DFT results

Formula; Space group; System; Method; Remark; Result; expt.
Cu2Zn3Sb4O16; P1, triclinic; -; perturbation theory (r²SCAN+U); -; AMSET input high-frequency relative permittivity 5.6; -
Mn3(SeO3)4; P21/c; temperature: 300; r²SCAN+U; without scattering by spins; "lattice thermal conductivity along the most conductive direction at room temperature (BTE, r2SCAN+U) 2.58 W m-1 K-1; average lattice thermal conductivity of the isotopically pure crystal at room temperature (BTE, r2SCAN+U) 2.05 W m-1 K-1; κ_ph,a (300 K, r2SCAN+U BTE) 1.75 W m-1 K-1; b-axis κ_L at room temperature from the phonon BTE with r2SCAN+U 1.97 W m-1 K-1; lattice thermal conductivity along the c axis at room temperature (BTE, r2SCAN+U) 2.57 W m-1 K-1"; -
wurtzite-derived Zn2PN3; -; -; an optimally tuned hybrid (PBE-based, with a spin-orbit correction); -; calculated E_g,dir − E_g,fund (OT hybrid functional) 0.80 eV; -
AgIn3As2Te2; P-4m2, tetragonal; -; hybrid DFT (HSE06); -; calculated minimum direct band gap 0.36 eV; -
Bi3FeO7; C2221; -; hybrid DFT (HSE06); -; calculated band gap E_g 0.09 eV; -
MgCr2S4; Fd-3m; -; time-dependent r²SCAN; -; energy of the dominant peak in the electron energy-loss spectrum from time-dependent DFT 20.8 eV; -
C36 MgNi2; -; -; DFT (r2SCAN); -; V/N 12.8 Å³/atom; volume = 13.29 Å³/atom (diffraction)
Nb3Mo3AlSn; Pmm2, orthorhombic; -; r²SCAN+rVV10; -; total magnetic moment per atom 0.00 μB per atom; -
K3MoO4; Pmn21; -; HSE06, on the structure from r²SCAN; -; high-frequency dielectric constant 2.55; -
TiGaGe; Cmcm; -; r²SCAN+rVV10; -; V/N 15.7 Å³/atom; -
Pr2Cu5Al5; Pmmm, orthorhombic; -; r²SCAN, from the optical spectrum; -; free-carrier plasma energy 4.60 eV; -
YB12; Fm-3m, cubic; -; DFT (r2SCAN); -; total magnetic moment per atom 0.00 μB per atom; -
Ga8O5(BO4)(BO3)3; Cm, monoclinic; -; HSE06 with spin-orbit coupling where it matters, at 300 K; -; HSE06 hole DOS mass 16.28 m_e; -
MoSeS; P-3m1, trigonal; -; hybrid DFT (HSE06); -; calculated minimum direct band gap 1.99 eV; -
RhAs2O6; P42/mnm; -; DFT (r2SCAN); -; total magnetic moment per atom 0.00 μB per atom; -
Lu2ZnS4; Pnma, orthorhombic; temperature: 300, mass of: Lu, mass: 24.3; Boltzmann equation in r²SCAN, with Lu's mass set to 24.3; -; "Tr(κ_ph)/3 at room temperature from the phonon Boltzmann equation at the r2SCAN level, with one atomic species assigned a different mass 5.31 W m-1 K-1; maximum directional κ_L at room temperature from the r2SCAN phonon Boltzmann transport equation with one element's mass modified 5.88 W m-1 K-1; lowest directional κ_L at room temperature (r2SCAN, phonon BTE, mass of one element altered) 4.41 W m-1 K-1; lattice thermal conductivity anisotropy κ_max/κ_min at room temperature with one element's mass changed (BTE, r2SCAN) 1.33; direction-averaged κ_L at room temperature without isotope scattering (r2SCAN phonon BTE, modified atomic mass for one element) 5.42 W m-1 K-1; mean fractional linewidth ⟨Γ/ω⟩ at room temperature from the phonon BTE (r2SCAN, one element assigned a different mass) 1.41 %"; -
Y2Zn17; R-3m; -; DFT (PBEsol); -; "modulus of rigidity 62 GPa; tensile modulus 154 GPa"; -
chalcopyrite MgSnSb2; -; -; r²SCAN's bands fitted to HSE06's (with spin-orbit coupling); -; E_CBM − E_VBM of the bands used (HSE06+SOC) 0.85 eV; -
Zr3RhO; Cmcm; -; r²SCAN+rVV10; -; bulk modulus B 171 GPa; -
Lu2MnS4; Fd-3m; -; DFT (r2SCAN); -; "largest local moment 4.28 Bohr magnetons; magnetization 0.00 T; energetic preference for ferromagnetism over the lowest-lying alternative ordering -6 meV per magnetic atom"; -
SbAs3Te6; R3m, rhombohedral; -; r²SCAN+rVV10; -; bulk modulus B 33 GPa; -
Al2S3; P-3m1, trigonal; -; DFT (r2SCAN); -; "r2SCAN electron-phonon coupling constant λ at a doping of 0.1 electrons per atom 0.28; α²F-weighted log-average phonon energy from r2SCAN with 0.1 excess electrons per atom 22.0 meV; anisotropic T_c at a doping of 0.1 electrons per atom (r2SCAN) 0.0 K; r2SCAN superconducting T_c for n-type doping of 0.1 electrons/atom 0.0 K"; -
ordered Mg0.25Zn0.75Te; I-42m, tetragonal; compare: mixture; DFT (PBEsol); -; "V_0 (PBEsol) 29.21 Å³/atom; PBEsol formation enthalpy ΔH_f at 0 K -0.496 eV/atom"; -
chalcopyrite MgSnAs2; -; -; strained cells' levels (r²SCAN, without spin-orbit coupling); -; DP constant for holes 1.7 eV; -
La4Bi2O; I4/mmm, tetragonal; -; DFT (r2SCAN); -; "width of the photon-energy range with indefinite permittivity 0.00 eV; chroma C* 2; color coordinate L* 66; a* (CIE 1976 L*a*b*) 1; CIELAB yellow-blue coordinate b* 2; lowest plasma energy E_p over electric-field directions 1.87 eV"; -
Sr9Pb3N2; P-3m1, trigonal; (0001) surface; DFT (r2SCAN); -; work function Φ 3.33 eV; -
IrGe; Pnma; -; the Boltzmann equation for a metal (on r²SCAN's electron-phonon coupling, with PBEsol's spin-orbit correction); -; "conduction-electron mean free path at room temperature calculated with r2SCAN plus any correction for spin-orbit interaction 3.1 nm; phonon-limited electrical resistivity at room temperature (r2SCAN, including any spin-orbit correction) 41.04 μΩ cm; line resistivity at 8 nm linewidth and 300 K (square cross-section, r2SCAN with any spin-orbit coupling correction) 31.2 μΩ cm; electron transport relaxation time τ_tr at room temperature (Drude model, r2SCAN, incl. any SOC correction) 5.4 fs; ratio of the resistivity along the least conductive direction to that along the most conductive 3.37; ρ_ph(300 K) along the most conductive axis 24.88 μΩ cm"; -
Fe3Zn4; P63/m, hexagonal; -; DFT (r2SCAN); -; "calculated density 7.95 g/cm3; energy relative to the most stable decomposition products 32 meV atom⁻¹; cohesive energy of the solid 2.82 eV/atom; D(E_F) 0.35 per eV per atom"; -
MoAs14O24; P1, triclinic; -; hybrid DFT (HSE06); -; calculated band gap E_g 4.49 eV; -
RuPt3; P4/mmm, tetragonal; -; DFT (r2SCAN); -; "modulus of rigidity 109 GPa; tensile modulus 289 GPa"; -
Ti4Ta2C5; C2/m; -; G0W0@r²SCAN; -; "excited-electron lifetime at 2 eV from one-shot GW 8.4 fs; mean free path for inelastic scattering of 2 eV electrons at the G0W0 level 2.2 nm; mean free path for inelastic scattering of 5 eV electrons at the G0W0 level 0.4 nm; G0W0 hole lifetime at 2 eV 11.5 fs; hot-hole inelastic mean free path λ_h at 2 eV from one-shot GW 3.1 nm"; -
NbCoSn; F-43m; -; DFT (r2SCAN); -; calculated E_P at the smallest direct gap 0.28 eV; -